| crystal | symmetry | method | theoretical bandgap [eV] | measured |
|---|---|---|---|---|
| Ba4ZrSe6 | R-3c | HSE | 2.32 | - |
| Sr₃LaSbTe₂Se | R3m | G0W0 with spin-orbit coupling | 1.43 | - |
| Sr₂HfSiO₆ | Fm-3m | HSE | 5.99 | - |
| K₂SnMo₂O₈ | P1 | HSE | 4.23 | - |
| Mg₈Si₇PoF₄₈ | R-3 | HSE | 7.50 | - |
| Ti₁₅TeO₃₂ | Pm | r2SCANh | 1.67 | - |
| Cs₂TcO₃F₃ | P3m1 | HSE | 4.70 | - |
| W₃O₈(SO₄) | P2₁ | HSE06+D3 | 2.87 | - |
| BaSnO3 | P63/mmc | r²SCAN | 2.56 | BaSnO3 (cubic): band gap 2.95 eV (single crystal, indirect, undoped, optical absorption) |
| Ba₇Cl₂F₁₂ | P-6 | DD-r2SCANH with spin-orbit coupling | 9.74 | - |
| Mg₂SiO₄ | Fd-3m | r²SCAN | 5.99 | Mg2SiO4 (forsterite, Pnma): band gap 8.7 eV (300 K, normal-incidence specular reflectance) |
| Rb₂AgVTe₄ | Fddd | HSE | 1.37 | - |
| MoO₃-II | - | HSE | 3.06 | MoO3 (Pnma): band gap 2.8 eV (powder, diffuse reflectance) |
| Zr5Bi3 | P63/mcm | HSE | 0.00 | - |
| Na3BN2 | P21/c | DD-RSH-CAM | 4.40 | - |
| ordered BeSe₀.₅S₀.₅ | I-42d | HSE06+D3 | 3.58 | - |
| Cs₆Pb₆Ti₄Si₂O₂₁ | P-31m | DD-r2SCANH with spin-orbit coupling | 5.41 | - |
| Nb10O23 | C2/m | r²SCAN | 0.00 | - |
| BaHf₆N₉ | P-1 | r²SCAN | 1.43 | - |
| YAlN2 | I-42d | HSE | 4.03 | - |
| AgZnInO₃ | R3m | HSE | 1.91 | - |
| Bi2Cr3O12 | C2/c | HSE | 2.36 | - |
| ScTaW₂C₄ | Pnnm | r²SCAN | 0.00 | - |
| Sr₁₂Mg₂ZrAs₈Te₄ | P2 | HSEsol | 1.53 | - |